{"compound": "Hg2Cd3Te5", "space_group": "R3m", "system": "+1% biaxial strain in the (11-20) plane", "method": "DFT-r2SCAN", "calculated band gap [eV]": 0.21}
{"compound": "Hf2InC MAX phase", "space_group": "#194", "system": "-3% uniaxial strain along [1-100]", "method": "DFT (LDA)", "calculated band gap [eV]": 0.00, "measured": "unstrained Hf2InC (211 MAX phase, P63/mmc): band gap = 0 eV (a metal, no gap)"}
{"compound": "Au3Ag4Cu2Bi3", "space_group": "#156", "method": "DFT-HSE06", "calculated band gap [eV]": 0.00}
{"compound": "cubic perovskite SrSnO3", "method": "DFT-r2SCAN", "calculated band gap [eV]": 2.15, "measured": "SrSnO3 (Pnma): band gap = 3.93 eV"}
{"compound": "CoB", "space_group": "#62", "method": "WC", "calculated band gap [eV]": 0.00, "measured": "band gap = 0 eV (a metal, no gap)"}
{"compound": "Co7RhNi2", "space_group": "#156", "method": "DFT-r2SCAN", "calculated band gap [eV]": 0.00}
{"compound": "CrV2WN4", "space_group": "#187", "method": "DFT-r2SCAN", "calculated band gap [eV]": 0.00}
{"compound": "Ni3B", "space_group": "#121", "system": "on the lattice of Fe3B", "method": "DFT-HSE06", "calculated band gap [eV]": 0.00, "measured": "unstrained Ni3B (Pnma): band gap = 0 eV (a metal, no gap)"}
{"compound": "CrIrTe", "space_group": "Cmcm", "system": "at 4 GPa", "method": "HSE06+D3(BJ)", "calculated band gap [eV]": 0.00}
{"compound": "BiAs2ScSe2Te4", "space_group": "#6", "method": "DFT-HSE06", "calculated band gap [eV]": 0.75}
{"compound": "CaMgNiGa2", "space_group": "P4/mmm", "system": "at 1.5 GPa", "method": "DFT-HSE06", "calculated band gap [eV]": 0.00}
{"compound": "TaB2", "space_group": "#166", "method": "DFT-HSE06", "calculated band gap [eV]": 0.00, "measured": "TaB2 (P6/mmm): band gap = 0 eV (metallic, no gap)"}
{"compound": "C6H6N2O4Se", "space_group": "#9", "method": "DFT (LDA)", "calculated band gap [eV]": 2.69}
{"compound": "Ta3ReS8", "space_group": "#187", "system": "+1.5% biaxial strain in the (0001) plane", "method": "DFT (LDA)", "calculated band gap [eV]": 0.00}
{"compound": "FeCo3Si2", "space_group": "#12", "system": "at 2.5 GPa", "method": "HSE12s", "calculated band gap [eV]": 0.00}
{"compound": "MoPd4Ni3", "space_group": "#139", "system": "at 6 GPa", "method": "vdW-DF2", "calculated band gap [eV]": 0.00}
{"compound": "ZnN2O6", "space_group": "Pa-3", "system": "-2.4% uniaxial strain along [110]", "method": "DFT (LDA)", "calculated band gap [eV]": 3.26}
{"compound": "Fe3Pt2Ni", "space_group": "C2/m", "system": "at 9 GPa", "method": "HSE12s", "calculated band gap [eV]": 0.00}
{"compound": "BiN2F5", "space_group": "Immm", "method": "PBEsol0", "calculated band gap [eV]": 5.15}
{"compound": "NbSi2O6", "space_group": "#162", "method": "mBEEF", "calculated band gap [eV]": 0.00}
{"compound": "ZrP2O6H2", "space_group": "#164", "system": "+1.6% biaxial strain in the (0001) plane, other dimensions held", "method": "r²SCANh", "calculated band gap [eV]": 5.66}
{"compound": "Mn3CoNi4", "space_group": "#123", "system": "+3% biaxial strain in the (001) plane", "method": "WC", "calculated band gap [eV]": 0.00}
{"compound": "NiCo4Ge2", "space_group": "#166", "system": "+0.75% biaxial strain in the (0001) plane", "method": "PBEsol+DMFT", "calculated band gap [eV]": 0.00}
{"compound": "MgCdCo2Ni2In2", "space_group": "#115", "system": "at 2 GPa", "method": "PBEsol+DMFT", "calculated band gap [eV]": 0.00}
{"compound": "AlGaSSe2", "space_group": "Pmm2", "method": "DFT-PBEsol", "calculated band gap [eV]": 2.04}
{"compound": "Cs2U2O7", "space_group": "#12", "system": "+0.75% biaxial strain in the (001) plane", "method": "DFT-PBEsol", "calculated band gap [eV]": 1.57}
{"compound": "CO2", "space_group": "#60", "system": "at 1.5 GPa", "method": "GW (G0W0@HSE06)", "calculated band gap [eV]": 10.89}
{"compound": "Pd5PbAs", "space_group": "P4/mmm", "system": "on the lattice of Pd5PbP", "method": "DFT-r2SCAN", "calculated band gap [eV]": 0.00}
{"compound": "Nb2RhCo3", "space_group": "#166", "method": "WC", "calculated band gap [eV]": 0.00}
{"compound": "MgTe", "space_group": "F-43m", "system": "+0.5% biaxial strain in the (110) plane", "method": "HSE06@PBE", "calculated band gap [eV]": 3.18, "measured": "unstrained MgTe (F-43m): band gap = 3.67 eV (2 K)"}
{"compound": "Mg3AuAg2", "space_group": "#123", "method": "r²SCAN-L", "calculated band gap [eV]": 0.00}
{"compound": "Mn2FeIn3", "space_group": "#123", "method": "BEEF-vdW", "calculated band gap [eV]": 0.00}